{"compound": "InGaAl2Sb4", "space_group": "Cm, no. 8", "method": "HSEsol", "theoretical bandgap energy [eV]": 0.59}
{"compound": "Li2AgSn (110)", "space_group": "F-43m, no. 216", "system": "7.0 Å thick", "method": "GGA-PBE", "E_vac − EF [eV]": 3.96}
{"compound": "Ba2ScTaO6", "space_group": "P4/mmm", "system": "neutral Cu interstitial, 30-atom cell, from the pure elements", "method": "MACE-MPA-0+D3(BJ) (machine-learned potential)", "E_f [eV]": 4.75}
{"compound": "ZrNiSi2 (100)", "space_group": "Pmn21, no. 31", "system": "9.6 Å thick", "method": "GGA-PBE", "theoretical bandgap energy [eV]": 0.00}
{"compound": "GaAlGeO5", "space_group": "Pc, no. 7", "method": "GGA-PBE", "compression modulus [GPa]": 113}
{"compound": "Fe3Co2Ni7", "space_group": "Pmm2, no. 25", "system": "Pt-on-Ni substitution (PtNi) (site 4 of 7), 7.14% Pt-doped", "method": "GGA-PBEsol", "density of states within about 0.4 eV of the Fermi energy [states/eV per atom]": 0.844, "spin polarization near EF [%]": -47.83, "net spin magnetization integrated over the cell [Bohr magnetons]": 30.87, "highest spin magnetic moment among all atomic sites [Bohr magnetons]": 2.825}
{"compound": "Ge2As2Te5", "space_group": "P-3m1", "system": "Ga substituting for Ge, 1 in 8", "method": "rev-vdW-DF2", "remark": "doubtful", "ΔE_sub [eV]": -0.24}
{"compound": "tungsten carbide (WC)", "space_group": "Cmcm, no. 63", "method": "GGA-PBEsol", "density of states within about 0.2 eV of the Fermi energy [states/eV per atom]": 0.424, "mean Fermi velocity ⟨vF⟩ [10⁵ m/s]": 7.115}
{"compound": "magnesium silicon phosphide (MgSiP2)", "space_group": "Pna21, no. 33", "system": "(010) surface, 12.1 Å thick", "method": "GGA-PBE", "remark": "doubtful: it includes the strain energy of another functional's geometry", "surface energy per unit area [J/m2]": 0.66}
{"compound": "ordered CoP0.5As0.5", "space_group": "Pmn21, no. 31", "method": "GGA-PBEsol", "remark": "without LO-TO splitting", "highest optical phonon frequency at Γ [cm⁻¹]": 412}
{"compound": "PtNi5", "space_group": "C2/m", "method": "MEAM (force field)", "remark": "without LO-TO splitting", "highest optical phonon frequency at Γ [cm⁻¹]": 284}
{"compound": "ZnZr2", "space_group": "I4/mmm, no. 139", "system": "neutral vacancy on the Zr sublattice (VZr), 27-atom simulation cell", "method": "r²SCAN+rVV10", "density of states within about 0.4 eV of the Fermi energy [states/eV per atom]": 0.853}
{"compound": "Y2PBr2Cl", "space_group": "P4/mmm, no. 123", "method": "GGA-PBEsol", "remark": "doubtful", "density of states within about 0.4 eV of the Fermi energy [states/eV per atom]": 0.240}
{"compound": "TiIn (110)", "space_group": "P4/mmm, no. 123", "system": "4.2 Å thick", "method": "PET-OMAD-S (machine-learned potential)", "surface energy per unit area [J/m2]": 1.34}
{"compound": "CoNi2Si6 (100)", "space_group": "I4/mmm, no. 139", "system": "3.8 Å thick", "method": "GGA-PBEsol", "E_vac − EF [eV]": 4.42}
{"compound": "ordered GeS0.5Se0.5", "space_group": "Pmc21, no. 26", "system": "free-standing 2D crystal, 4-layer-thick film", "experiment": "GeS0.5Se0.5 (alloy, Pnma): ionisation energy 5.6 eV (XPS)", "method": "rev-vdW-DF2", "remark": "doubtful", "VBM depth below vacuum [eV]": 4.48}